Computed values

vdW-DF-cx predicts that MgCd2ZnSe4 [#25] has a volume of 26 Å³/atom.
MS0 predicts that CaMgTl2 [#225] has a volume of 26 Å³/atom.
LDA predicts that PbWF6 [#225] has a volume of 20 Å³/atom.
PBEsol predicts that MgZnSe2 [#166] has a volume of 19 Å³/atom.
LDA gives Ba2Ag2S2Se [#12] (-1.5% biaxial strain in the (001) plane) a volume of 26 Å³/atom.
r2SCAN+D4 gives In5N2P2As [#44] a volume of 21 Å³/atom.
PET-OMat-S (machine-learned potential) gives KLiIn2Se4 [I-4] (remark: doubtful: it relaxed to a cell whose proportions differ from the given one's by over 8%) a volume of 32 Å³/atom.
HSE06 predicts that LaTiAs [#129] has a volume of 22 Å³/atom.
r2SCAN+rVV10 predicts that RhIn2 [#123] has a volume of 21 Å³/atom.
r2SCAN predicts that Cu2HgIn2Se3S2 [#8] has a volume of 24 Å³/atom.
HSE06 predicts that Al5P2As2Sb [#160] has a volume of 23 Å³/atom.
HISS predicts that La4Cu3Ge [#25] has a volume of 26 Å³/atom.
HSE06+D3(BJ) gives H3BOF4 [#2] a volume of 10 Å³/atom. As measured, it has a volume of 9.84 Å³/atom (diffraction).
r2SCAN predicts that Sr2PtNi3 [#166] has a volume of 17 Å³/atom.
PBEsol predicts that KLaSSe [#160] has a volume of 30 Å³/atom.
PBEsol gives K3La3S3TeSe2 [#8] a volume of 31 Å³/atom.
HSE06 gives Zr2N [#141] (+3% biaxial strain in the (001) plane) a volume of 17 Å³/atom.
r2SCAN+rVV10 predicts that Mg2Zn3O5 [#44] has a volume of 12 Å³/atom.
HSE06 gives HfAl2 [#65] a volume of 18 Å³/atom.
HSE06 gives Hf3NbAl2C2 [P3m1] a volume of 16 Å³/atom.
r2SCAN gives Hf2Zr2N3 [#139] a volume of 14 Å³/atom.
rSCAN predicts that YTi2 [#166] has a volume of 22 Å³/atom.
PBEsol gives PbFeO3 [#221] a volume of 11 Å³/atom.
optB86b-vdW gives Sc4CS3 [#139] a volume of 16 Å³/atom.
HSE06+D3 gives AlAsGeSe [#156] a volume of 25 Å³/atom.
LDA gives Pb2Sn2SeSTe2 [#6] a volume of 28 Å³/atom.
AM05 predicts that Au2CdSiSe2Te2 [#5] has a volume of 27 Å³/atom.
HSE06 predicts that Ga2Al4N3As3 [Cm] (+0.8% uniaxial strain along [100]) has a volume of 16 Å³/atom.
r2SCAN+SOC predicts that Ta4AlW5 [#123] has a volume of 17 Å³/atom.
HSE06 predicts that Au2AgIn2Sn [P-4m2] (-1.5% biaxial strain in the (001) plane) has a volume of 23 Å³/atom.
r2SCAN gives Ga3InP3Sb [#38] a volume of 24 Å³/atom.
LDA gives Ba2GeO4 [I4/mmm] a volume of 14 Å³/atom.